## ReO3-type CaZrF6, (001) face, 12.8 Å thin film
HISS results
electron affinity: 1.91 eV

## α-HGaO2 [Pnma], (010) face, 4.5 Å thin film
PBEsol results
electron affinity: 5.66 eV

## Be2Zn3SSe4 [Cm], (010) surface, 7.6 Å film
PBEsol results
electron affinity: 3.28 eV

## orthorhombic CsO4I, (001) face, 21.6 Å thin film
r²SCAN+rVV10 results
electron affinity: 4.29 eV

## HCdOF [Pmn21], (010) face, 11.0 Å thin film
PBEsol results
electron affinity: 4.77 eV

## Hf2Zr3S7Se3 [Cm], sheet, 2 layers
rev-vdW-DF2 results
remark: doubtful
electron affinity: 5.48 eV

## CsScS2 [R3m], (11-20) face, 9.6 Å thin film
r²SCAN+rVV10+SOC results
electron affinity: 2.06 eV

## Al3BN2P2 [P3m1], (11-20) face, 6.6 Å thin film
HSE06 results
electron affinity: 3.19 eV

## ordered AlP0.5Sb0.5 [I-42d], (110) face, 10.3 Å thin film
HSE12 results
electron affinity: 4.30 eV

## InGaSSe [Pmn21], (100) surface, 3.9 Å film
HLE16 results
electron affinity: 5.38 eV

## PoHgSe2 [C2/m], nanosheet, 2-layer slab
LDA results
electron affinity: 4.50 eV

## SrSnS2 [Cm], (010) face, 8.8 Å thin film
MS2 results
electron affinity: 2.60 eV

## α-SnSe, nanosheet, number of layers: 1
r²SCAN+rVV10 results
electron affinity: 3.26 eV
lab value: SnSe (orthorhombic (GeS-type, Pnma)): electron affinity 4.03 eV ((100) face, photoemission plus optical absorption)

## CsRb2LaF6 [C2/m], (010) surface, 14.0 Å film
HSEsol results
electron affinity: 1.31 eV

## NbMnCoGa [F-43m], (110) surface, 4.2 Å film
HISS results
remark: doubtful
electron affinity: 4.20 eV

## CaY2Se4 [Imma], (110) face, 5.8 Å thin film
r²SCAN+rVV10 results
electron affinity: 3.13 eV